Simulation summary

Calculations on Sc₂InAlN₄ [P2/m] with PBEsol yield an electron band mass of 0.49 m_e.
With PBEsol, we obtain for Mg₃Sc₂Os [P4/mmm] a softest optical mode frequency at q = 0 (negative if unstable) of 91.02 cm-1.
With HSE06, we obtain for Sr4TeSI2 [P2/m] a calculated band gap Eg of 0.00 eV.
As measured, BN (hexagonal (layered), P63/mmc) has a smallest direct gap of 6.42 eV (film, 300 K, photocurrent excitation spectroscopy). With BLYP, we obtain for w-BN [P63mc] (+2.4% uniaxial strain along [1-100]) a calculated direct band gap of 7.753 eV.
With PET-OMAD-S (machine-learned potential), we obtain for LaPt₂Al [R3̄m] a bulk modulus B of 98 GPa.
Calculations on InGa4PAs4 [R3m] with r2SCAN+SOC yield an atomic volume of 23.3 Å³ per atom.
With r2SCAN, we obtain for In₂Pd₃Zn [P4/mmm] a phonon-limited basal-plane resistivity at 300 K of 10.32 μΩ·cm, a ρc (phonon-limited, 300 K) of 11.15 μΩ·cm, a total EPC strength λ of 0.459 and an electronic MFP λe (T = 300 K) of 11.16 nm.
With LDA, we obtain for LaInZnSn [Pmmm] a calculated band gap Eg of 0.00 eV.